orthorhombic carbon subsulfide (C3S2) [No. 64], strained +3% in shear between [100] and [010] by HSE06+D3 => computed direct gap Eg,dir 2.914 eV, energy difference ΔE with respect to the unstrained lattice 0.119 meV per atom, τ_shear 0.050 GPa
Cs2FeH4 [I4/mmm] by GGA-PBEsol => net spin moment 0.29 Bohr magnetons per atom
BaCu2Se2 [Pnma], -1.2% biaxial strain in the (001) plane by r²SCAN => cell volume per atom 21.4 Å³/atom [measured: unstrained BaCu2Se2 (Pnma): volume 21.78 Å³/atom (diffraction)]
triclinic SnSeTe [No. 1] by HSE06+D3(BJ) => computed direct gap Eg,dir 0.708 eV
orthorhombic FeCo2B [No. 62], +0.5% (100) biaxial strain by r²SCAN => net spin moment 1.35 Bohr magnetons per atom
monoclinic Si2SO3 [No. 5], C2-ordered, unlike-pair fraction 54% by evGW@r2SCAN => computed E_gap 8.36 eV
rhombohedral ordered AlP0.75As0.25 [No. 160] by r2SCAN+D3(BJ) (remark: doubtful: it includes the strain energy of another functional's geometry) => heat of formation -0.69 eV/atom
rhombohedral KYS2 [No. 166] by HSE06 => computed direct gap Eg,dir 4.109 eV, directionally averaged hole effective mass (harmonic mean) 0.568 m_e